Compound; experiment; Functional; Calculated band gap in mBJ [eV]
B20 RuGe; band gap 0.15 eV (B20 cubic, ceramic, electrical resistivity); mBJ; 0.16